Pd₆La₂B (No. 166) by r2SCAN → cell volume per atom 17.5 Å^3/atom
LaCoGeN (P4/nmm), neutral Co vacancy, 32-atom cell, from the pure elements by HSE06 (remark: doubtful: it includes the strain energy of another functional's geometry) → ΔE_f 1.34 eV
USi3 (Pm-3m) by LDA+SOC → density of states within about 0.4 eV of the Fermi energy 0.851 states/eV per atom
Al₂InZn₂ (No. 139) by LDA → calculated E_g 0.00 eV
In₈Te₂Se₃S₃ (No. 6), neutral S vacancy (site 3 of 3), simulation box of 32 atoms by r²SCAN+D3(BJ) → average outward relaxation of the first-neighbor shell around the defect -0.222 Å, largest host-atom relaxation distance 0.583 Å
ordered Hg₀.₆Zn₀.₄Te (No. 160), (112̄0)-oriented surface, film 6.7 angstroms in thickness by PBEsol → E_surf 0.23 J/m²
VHfS₂Se₂, substitutional In on the vanadium site in a sheet, sublattice concentration 1/6 by HSE06 → density of states within about 0.4 eV of the Fermi energy 0.146 states/eV per atom, electron spin polarization in an energy window around E_F 21.97 %, net spin magnetic moment per cell 4.588 μ_B, maximum spin magnetic moment on a single atom 1.110 μ_B
B-Nb₂O₅, substitutional La on the Nb site, sublattice concentration 1/8 by r²SCANh → calculated widest DOS gap near the Fermi level E_F 2.300 eV, calculated highest occupied to lowest unoccupied eigenvalue gap 2.300 eV, net spin magnetic moment per cell 2 μ_B, maximum spin magnetic moment on a single atom 1.114 μ_B; vs observed: undoped Nb2O5 (Pbam): band gap = 3.35 eV (powder, diffuse reflectance)
GeO, two-dimensional (2D) nanosheet by r2SCAN → length of lattice vector a 2.959 Å, unit-cell parameter b 4.334 Å, thickness t measured between outermost atomic centres 2.280 Å
Li₁₀N₃Br (No. 187), neutral Li vacancy (12-fold site), simulation box of 28 atoms by BLYP → net spin magnetic moment per cell 1.001 μ_B, maximum spin magnetic moment on a single atom 0.301 μ_B
Au2Zn3 (Fdd2) by PBEsol → cell volume per atom 15.1 Å^3/atom
CoAgF₄ (No. 65), (010)-oriented surface, film 3.6 angstroms in thickness by PBEsol+SOC (remark: not the ground state) → maximum spin magnetic moment on a single atom 3.010 μ_B, largest magnitude of the atomic orbital moment μ_L 0.118 μ_B
Sr8BiSb5 (I-4), neutral Sb-on-Sr antisite (site 1 of 2), 28-atom cell by r2SCAN → average outward relaxation of the first-neighbor shell around the defect -0.067 Å, largest host-atom relaxation distance 0.416 Å
ScZrPtPd (F-43m), (110) surface, 9.3 Å film by r2SCAN → E_surf 1.31 J/m²
Mn₂ScYCSi₂ (No. 8) by HSEsol → density of states within about 0.4 eV of the Fermi energy 0.436 states/eV per atom, electron spin polarization in an energy window around E_F 10.76 %, maximum spin magnetic moment on a single atom 2.628 μ_B
Hg3STe2 (Imm2), (100) surface, 6.7 Å film by optPBE-vdW → electron affinity χ 4.70 eV